Calculated properties

* PdCuSn2 (Pnnm), (010) surface, 14.1 Å film: DFT (PBE) (remark: doubtful) mean density of states in a window of roughly ±0.2 eV centred on EF 0.514 states/eV per atom
* monoclinic HfSSe (#8): PBE+D3(BJ) cell length a 18.98 angstrom, unit cell dimension b 3.658 angstrom, c-axis lattice parameter 5.962 angstrom, crystal density 6.968 g/cm3, nearest-neighbor distance averaged over all atoms 2.574 angstrom, β (conventional cell) 90.18 degrees
* tetragonal TiRhCoAl(110) slab (#99), 8.5 Å film: revPBE (remark: doubtful: it includes the strain energy of another functional's geometry) surface energy σ 1.58 J/m²
* diamond cubic Si(001) slab (#227), 13.7 Å film, hydrogen-capped: optB86b-vdW ionisation energy 5.07 eV
* monoclinic Li2Ag5(001) slab (#12), 8.6 Å film: DFT (PBEsol) computed energy gap 0.00 eV
* double perovskite Ba2LiReO6 (#225): DFT (PBE) formation enthalpy -2.36 eV atom⁻¹
* tetragonal TaMoCo6 (#123), scandium-on-tantalum substitution, 1 in 4: DFT (r2SCAN) mean density of states in a window of roughly ±0.4 eV centred on EF 0.817 states/eV per atom
* tetragonal Sc2PdPtSb2 (#115): MACE-MPA-0 (machine-learned potential) ΘD (elastic) 275.7 K
* Ag2GaSn (P-6m2), (11-20) surface, 4.8 Å film: DFT (PBE) surface energy σ 0.48 J/m²
* rock-salt PbTe (Fm-3m): PET-OMAD-S (machine-learned potential) V/N 33.4 Å3/atom; vs observed: volume 33.60 Å³/atom (diffraction)
* monoclinic WMoS2Se2 (#6): LDA (VWN) computed smallest valence-to-conduction band gap at the same k-point 1.450 eV; vs observed: WMoS2Se2 (alloy, P63/mmc): optical gap 1.74 eV (nanostructure, UV-Vis absorbance)
* monoclinic ScVAs2Br2 (#6), 2D sheet, 1 layer: PBE+D3(BJ) (remark: doubtful) ionisation energy 5.52 eV
* rhombohedral Mo3C2P (#155), neutral carbon vacancy defect, 24-atom cell, from the pure elements: MACE-MPA-0 (machine-learned potential) defect formation enthalpy ΔHf 0.63 eV
* trigonal LuSc2N3 (#164), carbon-on-nitrogen substitution (next to 6 Sc), 8.33% C: DFT (PBEsol) (remark: doubtful) mean density of states in a window of roughly ±0.4 eV centred on EF 0.158 states/eV per atom
* antifluorite Be2B(111) slab (#225), 7.9 Å film: DFT (PBEsol) mean density of states in a window of roughly ±0.2 eV centred on EF 0.173 states/eV per atom
* hexagonal Cr4GaAlC2 (#187), cadmium-on-aluminum substitution, 1 in 4: SevenNet-l3i5 (machine-learned potential) substitution energy E_sub 1.06 eV
* KBi2 (I41/amd), under +3.6% of biaxial strain in the (001) plane: DFT (PBEsol) cell length a 6.922 angstrom
* tetragonal Pb2HfTiO6 (#87): hybrid DFT (HSE06) computed energy gap 3.44 eV
* monoclinic Sn3Ge6Se2S4Te3 (#8): DFT (LDA) (remark: doubtful) hole effective mass (harmonic mean over directions) 0.156 m₀
* TaMoCN (P-6m2), (11-20) surface, 5.4 Å film: DFT (PBEsol) surface energy σ 1.22 J/m²
* rhombohedral ordered Ta0.5Nb0.5C (#166): DFT (LDA) cell length a 3.119 angstrom, c-axis lattice parameter 15.29 angstrom, crystal density 11.52 g/cm3, nearest-neighbor distance averaged over all atoms 2.202 angstrom, shortest interatomic distance 2.198 angstrom
* cubic Li2AgPd(110) slab (#225), 8.4 Å film: DFT (PBE) E_vac − EF 3.31 eV
* cubic Li2ZnGe(110) slab (#216), 10.8 Å film: DFT (r2SCAN) mean density of states in a window of roughly ±0.2 eV centred on EF 0.123 states/eV per atom
* ilmenite-type ZnSnO3(0001) slab (#148), 14.3 Å film: WC ionisation energy 6.76 eV